* CoSeCl in C2/m: DFT (LDA) V/N 17 Å3/atom
* ordered AlGeTe0.75S0.25 in Pm: r²SCAN+D3(BJ) average distance from the Al site to its 4 nearest neighbors 2.548 angstrom
* CaLa2TiP4 in P2/m: DFT-r2SCAN V/N 23 Å3/atom
* Sr2IrGe in R3m: DFT-HSE06 (remark: doubtful) mean Fermi velocity ⟨vF⟩ 4.257 10⁵ m/s
* ordered Sc0.4In0.2Ga0.4N in I4mm: DFT-PBEsol (remark: doubtful: the gap is so narrow that the bands may be inverted) hole effective mass (harmonic mean over directions) 0.644 mₑ
* CaMgAuSi2 in I-4m2: AM05 min. optical phonon freq. at Γ (imag. as negative) 107.7 cm⁻¹
* SrSn2 in C2/m: RPA@r²SCAN (remark: doubtful: it includes the strain energy of another functional's geometry) heat of formation -0.6 eV atom⁻¹
* Fe3PtNi4 in C2/m: DFT-PBEsol polycrystalline longitudinal sound velocity 5.671 km/s, vt (polycrystal) 2.991 km/s, Debye temperature from elastic wave velocities 442.4 K
* Ba2RuZnO6 in Fm-3m: SevenNet-0 (machine-learned potential) (remark: not the ground state) V/N 14 Å3/atom
* Cu3In2Sn in Amm2: DFT-r2SCAN heat of formation 0.2 eV atom⁻¹
* ordered K0.5Na0.5TlCl4 in I-4, -1% uniaxial strain along [100]: DFT-PBEsol strain energy per atom 0.173 meV/atom, uniaxial stress (tension positive) -0.162 GPa
* Cl in Pbca: DFT (LDA) (remark: doubtful: it relaxed to a cell whose proportions differ from the given one's by over 8%) V/N 21 Å3/atom [experiment: Cl (Cmce): volume = 27.89 Å³/atom (55 K, diffraction)]
* silver dicyanamide (AgC2N3) in Cmcm, -1% uniaxial strain along [001]: vdW-DF-cx calculated minimum direct band gap 3.224 eV
* C26H18Se2 in P-1: rVV10 (remark: doubtful: the cell isn't fully relaxed) min. optical phonon freq. at Γ (imag. as negative) 29.65 cm⁻¹
* Zr3SiAs in Cmcm: PET-OMat-S (machine-learned potential) V/N 21 Å3/atom
* CoNi in P-3m1: PBEsol+SOC average DOS within approximately ±0.2 eV of the Fermi level 1.033 states/eV per atom, largest single-site spin moment (m_max) 1.630 μ_B, largest orbital moment magnitude on any atom 0.069 μ_B [experiment: CoNi (Fm-3m): ordered moment = 1.8 μB (for Co, neutron diffraction)]
* ordered Si0.5Sn0.5 in P4122: DFT-r2SCAN ρ_calc 4.523 g cm⁻³, mean NN distance 2.521 angstrom, lattice constant a 6.014 angstrom, unit-cell edge length c 5.960 angstrom, average distance from the Sn site to its 4 nearest neighbors 2.681 angstrom
* Ca3In4O9 in R32: LAK calculated minimum direct band gap 2.479 eV
* GeSb6S10 in R-3m, -1.5% biaxial strain in the (0001) plane: DFT-HSE06 calculated minimum direct band gap 0.803 eV
* K2HgF6 in Fm-3m: PET-MAD-S 1.6 (machine-learned potential) min. optical phonon freq. at Γ (imag. as negative) 41.97 cm⁻¹
* Sr3Fe2O4Br2 in I4/mmm: DFT-r2SCAN average DOS within approximately ±0.4 eV of the Fermi level 0.238 states/eV per atom, spin polarization P close to the Fermi level -70.80 %, Hill-averaged shear modulus GH 31.65 GPa, VRH-averaged elastic modulus E 76.14 GPa, c11 139.1 GPa, c12 82.06 GPa
* Mg2YSbO6 in R3: DFT-HSE06 electron band mass 0.43 mₑ
* As2Te5 in C2/m, -1% biaxial strain in the (100) plane: r²SCAN+D3(BJ) lattice constant a 13.99 angstrom, lattice parameter b 3.969 angstrom, unit-cell edge length c 9.400 angstrom, ρ_calc 5.893 g cm⁻³, mean NN distance 2.713 angstrom, smallest first-neighbour distance of tellurium 2.665 angstrom
* Y3Ta2N5O2 in I4/mmm, at 10 GPa: DFT-HSE06 V/N 13 Å3/atom
* strontium fluoride (SrF2) in P4/nmm: DFT-PBEsol V/N 15 Å3/atom [experiment: SrF2 (Fm-3m): volume = 15.54 Å³/atom (diffraction)]
* W5RuNi2 in P-4m2: DFT-HSE06 heat of formation 0.2 eV atom⁻¹
* Rb2GeH5F in I4mm: DFT-HSE06 heat of formation -0.5 eV atom⁻¹
* Zn3S2Se in P63mc: SevenNet-l3i5 (machine-learned potential) V/N 21 Å3/atom
* zirconium tritelluride (ZrTe3) in P4/mmm: SCAN+rVV10 (remark: doubtful) average DOS within approximately ±0.2 eV of the Fermi level 0.914 states/eV per atom, mean Fermi velocity ⟨vF⟩ 4.559 10⁵ m/s
* Ga4SnSb2Te in Fmm2, I-42m order: B1WC calculated energy gap 0.6 eV
* Ir3AlB in R-3m: DFT-PBEsol average DOS within approximately ±0.2 eV of the Fermi level 0.624 states/eV per atom
* Nb7Mo in P4/mmm, +0.75% biaxial strain in the (110) plane: DFT-PBEsol average DOS within approximately ±0.2 eV of the Fermi level 1.254 states/eV per atom, strain energy per atom 1.154 meV/atom, half-trace of the in-plane stress tensor (compression negative) 1.244 GPa